Simulation summary

MnS (P63/mmc), at 2.5 GPa | PBEsol (remark: doubtful) | DOS near EF (about ±0.2 eV) 0.370 states/eV per atom
monoclinic SiGe (Cm) | PBE | computed Eg (direct) 1.021 eV
hexagonal LiRu3Si2 (P6/mmm), fixed YRu3Si2 cell | SCAN | DOS near EF (about ±0.2 eV) 0.681 states/eV per atom | near-EF spin polarization -29.48 % | highest spin moment of any atom 0.771 Bohr magnetons
tetragonal CsGaF4 (I-4m2) | LDA | C33 38.06 GPa | C44 17.45 GPa | hole effective mass (harmonic mean over directions) 4.858 m₀
rutile nickel fluoride, (001)-plane biaxial strain: +0.8% | PBEsol | V/N 11.0 Å³/atom [measured: unstrained NiF2 (P42/mnm): volume = 11.11 Å³/atom (diffraction)]
half-Heusler MnPtSb | PBEsol | unit cell dimension a 6.141 Å | calculated density 10.66 g/cc | ⟨dNN⟩ 2.659 Å [measured: a = 6.2 Å (single crystal), density = 10.38 g/cm³ (C1b, slowly cooled from 850 C, ordered)]
cubic Sc2Ti2O7 (Fd-3m), fixed Yb2Ti2O7 cell | MS2 | hole effective mass (harmonic mean over directions) 1.090 m₀
tetragonal Ba2Sb (I4/mmm), +1.8% shear deformation between [110] and [001] | WC | DOS near EF (about ±0.2 eV) 0.613 states/eV per atom